[PBEsol+SOC] LiCrGe2O6 (space group C2/c, monoclinic): max. atomic spin moment m_s = 2.765 μB, largest absolute orbital contribution to an atom's magnetic moment = 0.040 μB [lab value: LiCrGe2O6 (monoclinic pyroxene, low-temperature, P21/c): ordered moment 2.33 μB (powder, for Cr, neutron diffraction)]
[HISS] (110)-oriented Fe2PtPd surface (space group P4/mmm, tetragonal), 9.5 Å thick layer (remark: doubtful: the run may have ended in a false, metastable or unconverged electronic or spin state): density of states within about 0.2 eV of the Fermi energy = 0.256 states/eV per atom, spin polarisation of the electronic states near the Fermi level = -21.29 %, max. atomic spin moment m_s = 3.583 μB
[MACE-MPA-0 (machine-learned potential)] In4GaPAs4 (space group Cm, monoclinic): Hill-averaged shear modulus G_H = 23.88 GPa, Young's modulus (Voigt–Reuss–Hill average) = 62.89 GPa, ν_VRH = 0.317, Vickers hardness predicted by an empirical model = 3.606 GPa, longitudinal sound velocity v_l (polycrystalline) = 4.167 km s⁻¹, transverse sound velocity v_t of the polycrystalline aggregate = 2.158 km s⁻¹
[EAM (force field)] (0001)-oriented Ni3Fe surface (space group P6_3/mmc, hexagonal), 4.0 Å thick layer: specific surface energy = 1.63 J/m2